Calculated properties

[MACE-MPA-0 (machine-learned potential)] Cd4S2SeTe [I-4m2]: lowest optical phonon frequency at Γ (imaginary shown as negative) = -35.58 cm-1
[EAM (force field)] L11 PtAg [R-3m]: modulus of rigidity (Hill average) = 55.24 GPa, VRH Young's modulus = 151.1 GPa, ΔE (vs. P63/mmc phase) = -1.84 meV per atom, Poisson's ratio (Hill) = 0.368, polycrystalline P-wave velocity = 4.009 km s⁻¹, polycrystalline shear wave velocity = 1.834 km s⁻¹
[SevenNet-l3i5+D3(BJ) (machine-learned potential)] As4Ga3In2P [R3m]: heat of formation = -0.25 eV per atom
[HSE06@PBE] Al2O6SnSr [R32]: calculated VBM–CBM gap = 2.19 eV
[DFT-LDA] TiAsCl [P3m1], +1% biaxial strain in the (0001) plane: lowest optical phonon frequency at Γ (imaginary shown as negative) = 151.4 cm-1
[rVV10] Ag6AuPd [P4/mmm], uniaxial [001] strain of -1%: density of states N(E) averaged over approximately E_F ± 0.2 eV = 0.234 states/eV per atom
[GGA-PBEsol] Mg3CuO4 [Pm-3m], on the lattice of Mg3CdO4: bulk modulus K = 90 GPa
[HSE06@PBE] wurtzite gallium(III) nitride: calculated min. direct gap = 3.199 eV [expt.: band gap = 3.39 eV (bulk)]
[PW91] YAlO3 [R-3c]: calculated VBM–CBM gap = 5.03 eV
[DFT-LDA] MoS8Ta2W [Cm], +3% [010]/[100] shear strain: density of states N(E) averaged over approximately E_F ± 0.4 eV = 0.413 states/eV per atom, energy relative to the unstrained structure = 0.977 meV per atom, τ_shear = 0.577 GPa
[DFT-LDA] GaAlAs2 [P-4m2], on the lattice of GaAlP2 (remark: without LO-TO splitting): ω_max(Γ) = 422 cm-1
[MACE-MPA-0 (machine-learned potential)] Cu6Sn5 [C2/c], +3% biaxial strain in the (001) plane: volume = 18.9 A^3/atom [expt.: unstrained Cu6Sn5 (C2/c): volume = 17.78 Å³/atom (diffraction)]
[GGA-PBE] B12C2Mn [Imma]: volume = 7.3 A^3/atom
[SevenNet-l3i5+D3(BJ) (machine-learned potential)] Bi8Se9 [R-3m]: volume = 28.9 A^3/atom
[GGA-PBE] AlGaInP3 [P3m1], under biaxial strain of -1% in the (0001) plane (remark: doubtful): electron effective mass = 0.14 m0
[GGA-PBE] HfZrN2 [P-6m2]: density of states N(E) averaged over approximately E_F ± 0.2 eV = 0.269 states/eV per atom, mean Fermi speed = 4.643 10⁵ m/s
[GGA-PBEsol] CdMnTe3Zn [Imm2]: magnetic moment = 0.83 μ_B/atom
[HSEsol] YAlN2 [Pm]: calculated VBM–CBM gap = 2.02 eV
[GGA-PBE] SeTeV, isolated sheet, in the unit cell of MoSeTe: maximum local spin moment = 0.954 Bohr magnetons
[PET-OMAD-S (machine-learned potential)] HfTi3N4 [C2/m], -3% biaxial strain in the (100) plane, other dimensions held: energy relative to the unstrained structure = 33.76 meV per atom, direction-averaged in-plane stress σ_ip (positive for tension) = -20.00 GPa
[GGA-PBEsol] AgAsCa [P63/mmc]: heat of formation = -0.75 eV per atom
[revPBE] AgHINa [P4mm]: calculated VBM–CBM gap = 0.30 eV
[GGA-PBEsol] InAlPSb [R3m], -1.2% biaxial strain in the (0001) plane: strain perpendicular to the (0001) plane = 0.751 %
[PBE0] wurtzite InN [P63mc]: calculated min. direct gap = 1.229 eV [expt.: band gap = 0.67 eV (direct)]
[rev-vdW-DF2] ReS2Te2W [P-6m2]: volume = 21.6 A^3/atom
[PET-OMAD-S (machine-learned potential)] GaInSe2 [P4/mmm]: volume = 22.5 A^3/atom
[MACE-MPA-0 (machine-learned potential)] Au4P2Sr [R-3m]: modulus of rigidity (Hill average) = 9.27 GPa, VRH Young's modulus = 26.60 GPa, c11 = 80.10 GPa, c12 = 63.59 GPa, c13 = 57.99 GPa, c33 = 89.56 GPa
[rSCAN] bismuth antimonide (BiSb) [Fm-3m] (remark: doubtful: it includes the strain energy of another functional's geometry): heat of formation = 0.07 eV per atom
[r²SCAN] InN2Sc [P3m1]: electron effective mass = 0.22 m0
[r²SCAN] InSbTe3, isolated sheet (remark: doubtful): ionization potential (IP) = 4.92 eV
[GGA-PBE] inverse Heusler Mn2NiSi (remark: not the ground state): volume = 11.3 A^3/atom
[GGA-PBEsol] ScAlN2 [P3m1]: volume = 12.2 A^3/atom